Calculated properties

According to MACE-MPA-0+D3(BJ) (machine-learned potential), LaAgTe2 (space group P2_12_12_1, no. 19) has a cell volume per atom of 31.3 Å³ per atom.

At the PBEsol level, Ba2RuRhSi2 (space group P-4m2, no. 115) shows a cell volume per atom of 26.0 Å³ per atom.

According to PET-MAD-S 1.6 (machine-learned potential), α-TeO2 (space group P4_12_12, no. 92) has a cell volume per atom of 15.0 Å³ per atom. In the lab, it shows a volume of 14.66 Å³/atom (diffraction).

According to PET-OMat-S (machine-learned potential), Ni5SiAs (space group P4/mmm) (+1% uniaxial strain along [001]) has a cell volume per atom of 11.9 Å³ per atom.

According to r²SCAN+D3(BJ), PoCl (space group C2/m) has a cell volume per atom of 30.9 Å³ per atom.

According to MACE-MPA-0 (machine-learned potential), Ag2HgSiS3Te (space group Cm, no. 8) has a cell volume per atom of 25.4 Å³ per atom.

According to MS2, coloradoite (HgTe) ([110] axis strained uniaxially by -0.5%) has a cell volume per atom of 34.3 Å³ per atom. In experiments on unstrained HgTe (F-43m), the volume is 33.85 Å³/atom (diffraction).

According to r²SCAN+D3(BJ), NiO2 (space group P6_3mc, no. 186) (+0.75% biaxial strain parallel to (0001)) has a cell volume per atom of 9.8 Å³ per atom.

According to r²SCAN0, CsI3 (space group R-3m, no. 166) has a cell volume per atom of 48.1 Å³ per atom. Experimentally, CsI3 (Pnma) has a volume of 47.45 Å³/atom (diffraction).

At the HSE06 level, A15 V3Pt (space group Pm-3n) (+2.4% biaxial strain in the (001) plane) shows a cell volume per atom of 14.0 Å³ per atom. In the lab, unstrained V3Pt (Pm-3n) shows a volume of 13.89 Å³/atom (diffraction).

According to HSEsol, Ba2Cu2In (space group Immm, no. 71) has a cell volume per atom of 28.9 Å³ per atom.

At the PBEsol level, ordered Pb2CdSe0.5Te2.5 (space group P3m1, no. 156) shows a cell volume per atom of 30.3 Å³ per atom.

At the r²SCAN level, Sr2CdSb2 (space group Cmc2_1, no. 36) shows a cell volume per atom of 34.1 Å³ per atom.

According to PBEsol+D3, Cs2SrZnBi2 (space group P-4m2, no. 115) has a cell volume per atom of 39.5 Å³ per atom.

At the LDA level, Be3HgS3Se (space group R3m, no. 160) shows a cell volume per atom of 16.8 Å³ per atom.

According to PBEsol, CdTi5 (space group P-6m2) (at 10 GPa) has a cell volume per atom of 16.0 Å³ per atom.